Simulation summary

LaScP2, (11-20) thin film, roughly 12 angstroms thick, using the ordered phase's crystallographic axes / vdW-DF3-opt1 / work function: 3.8 eV
TaW2MoP4 (P-6m2) / SevenNet-l3i5 (machine-learned potential) / G_VRH: 93.89 GPa / Hill-averaged Young's modulus: 248.6 GPa / C11: 300.4 GPa / C12: 170.2 GPa / C13: 194.1 GPa / C33: 451.0 GPa
ordered In0.5Ga0.5P (Pmc21, No. 26) / HSE12s / computed smallest valence-to-conduction band gap at the same k-point: 1.886 eV [experimental value: In0.5Ga0.5P (alloy, F-43m): band gap 1.9 eV (295 K)]
HfTiMoNi (P4mm, No. 99) / HSE12 / DOS within ~0.4 eV of EF: 0.550 states/eV per atom
HfZr4C5 (I4/mmm), (110) surface, 4.7 Å film / HSE06 / work function: 3.1 eV
TiVGe (Pnma, No. 62), (100) surface plane, film thickness 9.9 Å / PBEsol (remark: doubtful: the cells may be in different spin or electronic states, so their differences needn't come from the stated change) / surface energy γ: 2.9 J/m2
ordered In0.2Ga0.8As (Cm, No. 8) / r2SCAN+D3(BJ) / average electron effective mass: 0.04 mₑ
Ge2SeTe (P21/m), sheet, 2 layers / rev-vdW-DF2 / electron affinity: 4.1 eV